DFT results

crystal; space group; case; method; remark; result; measured
CsCl-type CaHg; Pm-3m; -; r²SCAN; -; "density 7.57 g/cm³; energy above competing phases -74 meV/atom; cohesive energy 1.88 eV/atom; states at Fermi level 0.54 per eV per atom"; -
ScIrO4; P2_1/c; -; r2SCAN+DMFT at 600 K, paramagnetic; -; "mass enhancement by DMFT 1.44; electronic heat capacity coefficient γ by DMFT, per formula unit 18.2 mJ/(mol K²); instantaneous local moment by DMFT 1.565 μB; lasting local moment by DMFT 0.53 μB; paramagnet's gap by DMFT 0.0 eV"; -
Nb5N6; P6_3/mcm; (11-22) facet; r²SCAN; -; work function 4.0 eV; -
Hf6FeGa2; P-62m; (10-10) facet; r²SCAN; -; work function 3.9 eV; -
alpha-AgF2; Pbca; (001) surface; r²SCAN; -; ionization potential 7.4 eV; -
rock-salt RbI; Fm-3m; -; r²SCAN; -; magnetic moment 0.0 μB/atom; -
Ba3Al5; P63/mmc; -; r²SCAN; -; bulk modulus 36 GPa; -
YNi2In; Pmma; -; the RPA on the bulk modulus (on r2SCAN's orbitals); -; bulk modulus by the RPA 95.5 GPa; -
rock-salt NiO; -; transition: Néel; r2SCAN+U fit to orders; -; "mean-field Néel temperature by the fit to orders 456 K; Curie-Weiss temperature by the fit to orders -412 K; magnon bandwidth by the fit to orders 123 meV; magnon speed by the fit to orders 42.0 km/s"; Curie-Weiss temperature = -1310 K, highest magnon energy = 117 meV (roughly, at 78 K, by inelastic neutron scattering, on a crystal with four domains)
Ba3ZrNb2O9; P63/mmc; -; r²SCAN; -; bulk modulus 148 GPa; -
Pr4Ga3Ge; Pmm2; -; r²SCAN; "4f moments left out; the magnetic order is undecided"; "largest atomic moment 0.15 μB; magnetisation 0.05 T; size of the spin polarisation at Fermi level 34 %; lead of parallel spins over the best other order 1 meV per magnetic atom"; -
Tb2FeGa6; Fm-3m; -; r²SCAN; -; "density 8.10 g/cm³; energy above competing phases 11 meV/atom; states at Fermi level 0.31 per eV per atom"; -
SiAs4Se8; P-4; -; r2SCAN+rVV10; -; volume 28 Å³/atom; -
Si3Te2S; P-3m1; -; r2SCAN+rVV10; -; "density 4.77 g/cm³; energy above competing phases 474 meV/atom; cohesive energy 3.52 eV/atom; states at Fermi level 0.10 per eV per atom"; -
Ti6N5; C2/m; -; r²SCAN; -; volume 10 Å³/atom; -
LiPbCl3; R3c; -; r²SCAN; -; "density 4.32 g/cm³; energy above competing phases 24 meV/atom; cohesive energy 3.30 eV/atom"; -